We ran PBEsol on ordered Ge0.5Sn0.25Si0.25O2 (Pm, no. 6) and found that its harmonic average of the effective mass of holes over crystal directions is 1.339 m₀ and its ΔE_mix vs. Pmn21 GeSiO4 and Pmn21 GeSnO4 is 35.10 meV atom⁻¹.
We ran PBE on ordered Hg0.8Zn0.2Se(11-20) (R3m, no. 160) (4.4 Å slab) and found that its surface energy is 0.09 J/m^2.
We ran PBEsol on SbFeO3 (R3c, no. 161) and found that its cell parameter a is 5.540 angstrom and its c-axis length is 13.72 angstrom.
When Mn substituting for Ti in ThTi2O6 (C2/c) (1 in 8) is calculated with r2SCAN, the substitutional energy is 3.92 eV.
We ran HSE06@PBE on ordered InTe0.5S0.5(110) (Pmn21, no. 31) (7.8 Å slab) and found that its IP is 5.75 eV.
When the (001) surface of IrSi (P213) (4.7 Å film) is calculated with LDA, the E_vac − E_CBM is 5.00 eV.
We ran HSE03 on ordered In0.25Al0.75N(010) (Cm, no. 8) (8.0 Å slab) and found that its calculated smallest valence-to-conduction band gap at the same k-point is 2.525 eV.
When the (110) surface of TiVMnCo (P4mm) (4.1 Å film) is calculated with PET-OMat-S (machine-learned potential), the surface energy is 2.27 J/m^2.
We ran MACE-MPA-0 (machine-learned potential) on BeCo2Ti (Fm-3m, no. 225) and found that its average volume per atom is 10.9 Å³/atom.
We ran PBEsol on a neutral missing tellurium atom (site 2 of 5) in a sheet of BiSb3SeTe5 (20-atom host supercell) (remark: doubtful) and found that its IP is 4.71 eV.
When Cr2MoB12 (Immm) is calculated with PBE, the electronic density of states near the Fermi level (within about 0.4 eV) is 0.132 states/eV per atom.
We ran r2SCAN+D3(BJ)-ATM on a neutral missing titanium atom in NbTiCN (P-1, no. 2) (32-atom host supercell) and found that its electronic density of states near the Fermi level (within about 0.4 eV) is 0.298 states/eV per atom.
We ran PET-OMAD-S (machine-learned potential) on the (11-20) surface of Al2B3As5 (R3m) (5.4 Å film) and found that its surface energy is 0.75 J/m^2.
We ran rev-vdW-DF2 on Bi substituting for Mo in NbMoSe4 (P-6m2) (1 in 4) and found that its substitutional energy is 4.18 eV.
We ran PBE0@PBE on the (11-20) surface of InGaS3 (R3c) (6.4 Å film) and found that its calculated bandgap is 2.79 eV. In the lab, bulk InGaS3 (P61) shows a band gap of 2.73 eV (imaging spectroscopic ellipsometry).
We ran PBE on InGaAsSb (R3m) and found that its electronic density of states near the Fermi level (within about 0.4 eV) is 0.080 states/eV per atom.